DFT results

BaPt$_3$H$_2$ (P$\bar{3}$m1, No. 164) was studied in a learned potential, on a structure that the potential relaxed and DFT didn't, where its volume by a learned potential, on a structure that it relaxed and DFT didn't equals 17.00 Å³ per atom, its formation energy by a learned potential, on a structure that it relaxed and DFT didn't equals -0.313 eV per atom and its energy above rivals by a learned potential, on a structure that it relaxed and DFT didn't equals 200 meV per atom.
Within a learned potential, on a structure that the potential relaxed and DFT didn't, NH$_6$Ga (P2$_1$3, No. 198) is found to have a volume by a learned potential, on a structure that it relaxed and DFT didn't of 10.48 Å³ per atom, a formation energy by a learned potential, on a structure that it relaxed and DFT didn't of -0.125 eV per atom and an energy above rivals by a learned potential, on a structure that it relaxed and DFT didn't of 56 meV per atom.
Within a learned potential, on a structure that the potential relaxed and DFT didn't, Y$_2$Pd$_2$In (Cmmm, No. 65) is found to have a volume by a learned potential, on a structure that it relaxed and DFT didn't of 21.95 Å³ per atom, a formation energy by a learned potential, on a structure that it relaxed and DFT didn't of -0.904 eV per atom and an energy above rivals by a learned potential, on a structure that it relaxed and DFT didn't of 35 meV per atom.
Within a learned potential, on a structure that the potential relaxed and DFT didn't, La3Ge2S3 (I4/mmm) is found to have a volume by a learned potential, on a structure that it relaxed and DFT didn't of 24.71 Å³ per atom, a formation energy by a learned potential, on a structure that it relaxed and DFT didn't of -1.813 eV per atom and an energy above rivals by a learned potential, on a structure that it relaxed and DFT didn't of 36 meV per atom.
AgSn$_5$As$_3$P (R3m, No. 160) was studied in a learned potential, on a structure that the potential relaxed and DFT didn't, where its volume by a learned potential, on a structure that it relaxed and DFT didn't equals 22.95 Å³ per atom, its formation energy by a learned potential, on a structure that it relaxed and DFT didn't equals -0.030 eV per atom and its energy above rivals by a learned potential, on a structure that it relaxed and DFT didn't equals 53 meV per atom.
ZrSnH (P4/nmm, No. 129) was studied in a learned potential, on a structure that the potential relaxed and DFT didn't, where its volume by a learned potential, on a structure that it relaxed and DFT didn't equals 15.34 Å³ per atom, its formation energy by a learned potential, on a structure that it relaxed and DFT didn't equals -0.484 eV per atom and its energy above rivals by a learned potential, on a structure that it relaxed and DFT didn't equals 81 meV per atom.
NbBeGa$_2$ (I4/mmm, No. 139) was studied in a learned potential, on a structure that the potential relaxed and DFT didn't, where its volume by a learned potential, on a structure that it relaxed and DFT didn't equals 14.16 Å³ per atom, its formation energy by a learned potential, on a structure that it relaxed and DFT didn't equals -0.226 eV per atom and its energy above rivals by a learned potential, on a structure that it relaxed and DFT didn't equals 127 meV per atom.
HfTiBeSi (Amm2, No. 38) was studied in a learned potential, on a structure that the potential relaxed and DFT didn't, where its volume by a learned potential, on a structure that it relaxed and DFT didn't equals 15.23 Å³ per atom, its formation energy by a learned potential, on a structure that it relaxed and DFT didn't equals -0.534 eV per atom and its energy above rivals by a learned potential, on a structure that it relaxed and DFT didn't equals 92 meV per atom.
Within a learned potential, on a structure that the potential relaxed and DFT didn't, Ca$_4$Al$_3$B$_3$O$_{13}$ (P$\bar{4}$3n, No. 218) is found to have a volume by a learned potential, on a structure that it relaxed and DFT didn't of 12.69 Å³ per atom, a formation energy by a learned potential, on a structure that it relaxed and DFT didn't of -3.194 eV per atom and an energy above rivals by a learned potential, on a structure that it relaxed and DFT didn't of 124 meV per atom.
Within a learned potential, on a structure that the potential relaxed and DFT didn't, Cs$_4$Cd$_3$ (P6$_3$/m, No. 176) is found to have a volume by a learned potential, on a structure that it relaxed and DFT didn't of 65.05 Å³ per atom, a formation energy by a learned potential, on a structure that it relaxed and DFT didn't of 0.013 eV per atom and an energy above rivals by a learned potential, on a structure that it relaxed and DFT didn't of 46 meV per atom.
MnSn2F6 (Ccc2) was studied in a learned potential, on a structure that the potential relaxed and DFT didn't, where its volume by a learned potential, on a structure that it relaxed and DFT didn't equals 15.01 Å³ per atom, its formation energy by a learned potential, on a structure that it relaxed and DFT didn't equals -2.541 eV per atom and its energy above rivals by a learned potential, on a structure that it relaxed and DFT didn't equals 33 meV per atom.
Experimentally, YNbO4 (C2/c) has a volume of 12.22 Å³/atom (diffraction). Within a learned potential, on a structure that the potential relaxed and DFT didn't, yttrium niobate (Pnna, No. 52) is found to have a volume by a learned potential, on a structure that it relaxed and DFT didn't of 12.04 Å³ per atom, a formation energy by a learned potential, on a structure that it relaxed and DFT didn't of -3.492 eV per atom and an energy above rivals by a learned potential, on a structure that it relaxed and DFT didn't of -109 meV per atom.
Within a learned potential, on a structure that the potential relaxed and DFT didn't, Na$_2$H$_2$SO$_5$ (P2$_1$, No. 4) is found to have a volume by a learned potential, on a structure that it relaxed and DFT didn't of 13.05 Å³ per atom, a formation energy by a learned potential, on a structure that it relaxed and DFT didn't of -1.761 eV per atom and an energy above rivals by a learned potential, on a structure that it relaxed and DFT didn't of 29 meV per atom.
HgZrS$_3$ (P2$_1$/m, No. 11) was studied in a learned potential, on a structure that the potential relaxed and DFT didn't, where its volume by a learned potential, on a structure that it relaxed and DFT didn't equals 23.85 Å³ per atom, its formation energy by a learned potential, on a structure that it relaxed and DFT didn't equals -1.039 eV per atom and its energy above rivals by a learned potential, on a structure that it relaxed and DFT didn't equals 107 meV per atom.
Within a learned potential, on a structure that the potential relaxed and DFT didn't, Li$_2$Be$_3$Si (P6$_3$/mmc, No. 194) is found to have a volume by a learned potential, on a structure that it relaxed and DFT didn't of 10.98 Å³ per atom, a formation energy by a learned potential, on a structure that it relaxed and DFT didn't of -0.046 eV per atom and an energy above rivals by a learned potential, on a structure that it relaxed and DFT didn't of 101 meV per atom.
Within a learned potential, on a structure that the potential relaxed and DFT didn't, YNi$_2$Ir$_3$ (P6/mmm, No. 191) is found to have a volume by a learned potential, on a structure that it relaxed and DFT didn't of 15.50 Å³ per atom, a formation energy by a learned potential, on a structure that it relaxed and DFT didn't of -0.425 eV per atom and an energy above rivals by a learned potential, on a structure that it relaxed and DFT didn't of 18 meV per atom.